{"formula": "Sb2Ge3O9", "case": "ultrathin sheet, +1.5% uniaxial strain in its plane, at right angles to a shortest lattice vector", "xc": "PBEsol", "energy relative to the unstrained cell [meV/atom]": 0.309, "uniaxial stress, positive in tension [N/m]": 0.270}
{"formula": "GaInZn3O6", "sg": "R3m, no. 160", "case": "+2.4% biaxial strain in the (0001) plane", "xc": "LDA", "hole mass (harmonic mean over directions) [m_e]": 1.055, "energy relative to the unstrained cell [meV/atom]": 10.81, "mean in-plane stress, positive in tension [GPa]": 6.040}
{"formula": "Ag3Sb", "sg": "Pm-3m, no. 221", "case": "at 5 GPa", "xc": "PBEsol", "volume [Å³ per atom]": 17.8, "experimental value": "Ag3Sb (Pmm2) at ambient pressure: volume = 18.69 Å³/atom (diffraction)"}
{"formula": "NiMn", "sg": "Amm2, no. 38", "case": "+2% uniaxial strain along [010]", "xc": "r2SCAN", "remark": "doubtful: the average over energy may be far from the value at the Fermi level itself, and can even change the other way", "density of states within about 0.4 eV of the Fermi level [states/eV per atom]": 0.815}
{"formula": "nickel gallium sulfide", "sg": "C2/m, no. 12", "case": "+1% uniaxial strain along [010]", "xc": "TPSS", "net moment [μB per atom]": 0.00}
{"formula": "tetragonal barium peroxide", "xc": "PBEsol", "calculated band gap [eV]": 2.06}
{"formula": "MoW3O12", "sg": "Pmm2, no. 25", "case": "-2.4% biaxial strain in the (001) plane", "xc": "WC", "energy relative to the unstrained cell [meV/atom]": 21.76, "mean in-plane stress, positive in tension [GPa]": -9.988}
{"formula": "Al3GaIn4N8", "sg": "Cm, no. 8", "xc": "PW91", "calculated band gap [eV]": 0.79}
{"formula": "6H-silicon carbide", "case": "+3% uniaxial strain along [0001], other dimensions held", "xc": "PBEsol", "mean distance to the nearest neighbour [Å]": 1.899, "shortest distance from C to its first shell of neighbours [Å]": 1.898, "longest distance from C to its first shell of neighbours [Å]": 1.943}
{"formula": "NiHf3Si4", "sg": "Pm, no. 6", "case": "+1.5% biaxial strain in the (010) plane", "xc": "PBEsol", "lattice constant a [Å]": 5.159, "lattice constant b [Å]": 3.719, "lattice constant c [Å]": 6.807, "density [g/cm³]": 9.145, "mean distance to the nearest neighbour [Å]": 2.473, "shortest distance from Hf to its first shell of neighbours [Å]": 2.629}
{"formula": "Au3CsSe2", "sg": "P-3m1, no. 164", "xc": "PBE", "remark": "doubtful", "mean electron mass [electron masses]": 0.40}
{"formula": "Ag2PdH2", "sg": "I4/mmm", "xc": "PBEsol", "resistivity times mean free path, ρλ (along c) [10⁻¹⁶ Ω m²]": 33.09}
{"formula": "ZrHf3Se3STe4", "sg": "Cm, no. 8", "case": "+0.8% uniaxial strain along [010]", "xc": "LDA", "density of states within about 0.4 eV of the Fermi level [states/eV per atom]": 0.232}
{"formula": "Nb2S5", "sg": "I4/mmm, no. 139", "xc": "PBE", "density of states within about 0.2 eV of the Fermi level [states/eV per atom]": 0.454}
{"formula": "Mo4SSeTe6", "sg": "Pm, no. 6", "case": "+1% uniaxial strain along [010], other dimensions held", "xc": "PBE+D3(BJ)", "calculated band gap [eV]": 0.32}
{"formula": "Hf3Sn", "sg": "Fm-3m", "xc": "PBEsol", "calculated band gap [eV]": 0.00}